With PET-OMat-S (machine-learned potential), we obtain for LiNiO₂ (lithium nickel oxide) (#70) a volume of 9 Å³ per atom. Calculations on MgZn (R-3m) with PET-OMAD-S (machine-learned potential) yield a relative total energy (P63/mmc phase taken as zero) of 92.25 meV atom⁻¹. With PET-OMAD-S (machine-learned potential), we obtain for Al₆WNb (#123) a formation energy from the elements of -0.3 eV atom⁻¹. With PET-OMat-S (machine-learned potential), we obtain for hcp Ag (P63/mmc) (+0.75% biaxial strain in the (0001) plane) a volume of 18 Å³ per atom. Measurements on unstrained Ag (P63/mmc) find a volume of 17.81 Å³/atom (diffraction).